Computed values

Q: What does r2SCAN give for rhombohedral YOF (remark: without LO-TO splitting)?
A: The highest zone-center phonon frequency is 484 cm⁻¹.

Task: estimate the r2SCAN result for YCo3Ga2 (P6/mmm) (remark: without LO-TO splitting).
Answer: highest zone-center phonon frequency 290 cm⁻¹

Q: What does r²SCAN+rVV10 give for hexagonal GeSb2Te4 (R-3m) (remark: without LO-TO splitting)?
A: The highest zone-center phonon frequency is 173 cm⁻¹.
Experiment gives GeSb2Te4 (alloy, R-3m) a highest zone-centre phonon of 172.5 cm⁻¹ (film, Raman scattering at 633 nm).

Q: What does r²SCAN+rVV10 give for CsPdCl3 (No. 72) (remark: without LO-TO splitting)?
A: The highest zone-center phonon frequency is 353 cm⁻¹.

Task: estimate the r2SCAN result for CaLa2S2F4 (I4/mmm) (remark: without LO-TO splitting).
Answer: highest zone-center phonon frequency 401 cm⁻¹

Q: What does r²SCAN+U give for BiMg2MnO6 (R3) (remark: without LO-TO splitting)?
A: The highest zone-center phonon frequency is 613 cm⁻¹.

Q: What does r²SCAN+rVV10 give for BaYGaS4 (No. 11) (remark: has imaginary modes; without LO-TO splitting)?
A: The highest zone-center phonon frequency is 404 cm⁻¹.

Q: What does r2SCAN give for LaCuW2O8 (No. 2) (remark: without LO-TO splitting)?
A: The highest zone-center phonon frequency is 925 cm⁻¹.

Task: estimate the r2SCAN result for Bi2O2Te (No. 139) (remark: without LO-TO splitting).
Answer: highest zone-center phonon frequency 392 cm⁻¹

Task: estimate the r2SCAN result for ZrF4 (No. 2) (remark: without LO-TO splitting).
Answer: highest zone-center phonon frequency 618 cm⁻¹

Task: estimate the r²SCAN+U result for Fe5Si3O12 (No. 9) (remark: without LO-TO splitting).
Answer: highest zone-center phonon frequency 1013 cm⁻¹

Q: What does r²SCAN+U give for MgNiF5 (No. 14) (remark: without LO-TO splitting)?
A: The highest zone-center phonon frequency is 714 cm⁻¹.